Crystal, Space group, Method, Remark, Result, experimental value
Ag5InSn2, I4/mmm, r2SCAN, -, DOS at the Fermi level (SOC included) 0.31 per eV per atom, -
KNp2Se6, "Immm, orthorhombic", r2SCAN+rVV10, -, density of states at the Fermi level 0.40 per eV per atom, -
BaAu2ZnSn, "I-4m2, tetragonal", r2SCAN, -, bulk modulus B 66 GPa, -
KAg2PSe3S, Cm, r2SCAN+rVV10, -, energy above the hull (EAH) 6 meV/atom; cohesive energy (E_coh) 3.24 eV per atom; volumetric mass density 4.69 g/cm^3, -
Y4Te7, P-42m, r2SCAN+rVV10, -, atomic volume 30 A^3/atom, -
Ti6GaSb, Pm-3, r2SCAN, -, atomic volume 17 A^3/atom, -
LaY2Se4, "Cmcm, orthorhombic", r2SCAN+rVV10, -, volume-normalized absorption cross section of a small nanosphere in water (400–700 nm) 2.6 μm²/μm³; volume-normalized absorption cross section of a small nanosphere in water (700–1350 nm) 13 μm²/μm³, -
Rb2MnBrCl5, "I4mm, tetragonal", HSE06, -, theoretical band gap 1.8 eV, -
C11H16BNO4, P21, r2SCAN+rVV10, -, mean Bader charge on carbon atoms 0.12 e; mean Bader charge on hydrogen atoms 0.18 e; mean Bader charge on boron atoms 2.30 e; mean Bader charge on oxygen atoms -1.37 e; mean Bader charge on nitrogen atoms -1.12 e, -
MgTa5Ru6, "Immm, orthorhombic", r2SCAN, -, net magnetization 0.1 μB/atom, -
CsReF6, R-3, r2SCAN, -, ΔEf -2.7 eV per atom, -
Ba2NiTeO6, "Fm-3m, cubic", r2SCAN+U, -, atomic volume 13 A^3/atom, Ba2NiTeO6 (R-3m): volume = 13.87 Å³/atom (diffraction)
YUSi2O8, "I-4m2, tetragonal", r2SCAN+U, -, effective mass of electrons 35.00 m₀, -
HfZr2NbZn8, R3m, r2SCAN, -, ΔEf -0.3 eV per atom, -
KLiSiAs2, "C2/m, monoclinic", r2SCAN, -, effective mass of electrons 0.20 m₀, -
XeF2, I4/mmm, r2SCAN shifted to the HSE06 gap with spin–orbit coupling, -, photon energy hν at the 1 per micron onset of direct absorption 4.76 eV; theoretical absorption threshold measured from the band-gap energy 0.77 eV; photon energy hν at the 10 per micron onset of direct absorption 6.41 eV; direct contribution to the absorption coefficient at 589 nm 0.00 per μm; photovoltaic efficiency limit of a 0.5 μm film from direct optical transitions 0.0 %, -
BaPt2Ga2, "P21/c, monoclinic", r2SCAN, "metallic, and in good metals electrons carry most of the heat", "bulk-to-shear modulus ratio 3.38; P-wave velocity VP 3.37 km/s; transverse sound velocity 1.55 km/s; average acoustic velocity 1.75 km/s; characteristic Debye temperature Θ 183 K; κph,min 0.45 W m⁻¹ K⁻¹", -
NaGeCl3, P21/c, r2SCAN+rVV10, -, effective mass of electrons 0.77 m₀, -
In2Rh2O7, Fd-3m, r2SCAN, -, "bulk-to-shear modulus ratio 2.77; P-wave velocity VP 6.57 km/s; transverse sound velocity 3.25 km/s; average acoustic velocity 3.64 km/s; characteristic Debye temperature Θ 485 K; κph,min 1.5 W m⁻¹ K⁻¹", -
Ba8NiPdAu2, "P2/m, monoclinic", r2SCAN, -, main component Vzz of the EFG tensor at Ni -1.22 ×10²¹ V/m²; EFG asymmetry parameter η at the Ni site 0.01; size of the Ni NMR quadrupolar coupling CQ 4.77 MHz; highest zero-field quadrupole resonance frequency of the Ni nuclei 2.38 MHz; main component Vzz of the EFG tensor at Pd -2.88 ×10²¹ V/m²; EFG asymmetry parameter η at the Pd site 0.61, -
ZrPt5Zn4, P4/mmm, r2SCAN, -, site-resolved magnetic moment (Zr) 0.29 μ_B, -
La3BiO4Se3, "Amm2, orthorhombic", r2SCAN, -, main component Vzz of the EFG tensor at Bi -9.51 ×10²¹ V/m²; EFG asymmetry parameter η at the Bi site 0.72; size of the Bi NMR quadrupolar coupling CQ 97.1 MHz; highest zero-field quadrupole resonance frequency of the Bi nuclei 15.5 MHz, -
YZrGa6, "P4/mmm, tetragonal", r2SCAN, -, volume-normalized absorption cross section of a small nanosphere in water (400–700 nm) 11 μm²/μm³; volume-normalized absorption cross section of a small nanosphere in water (700–1350 nm) 4.7 μm²/μm³, -
Sc2Ni9Sn, P4/mmm, r2SCAN, -, perceptual lightness L* 83; colour parameter a* -2; color parameter b* 8; CIELAB chroma C* 8, -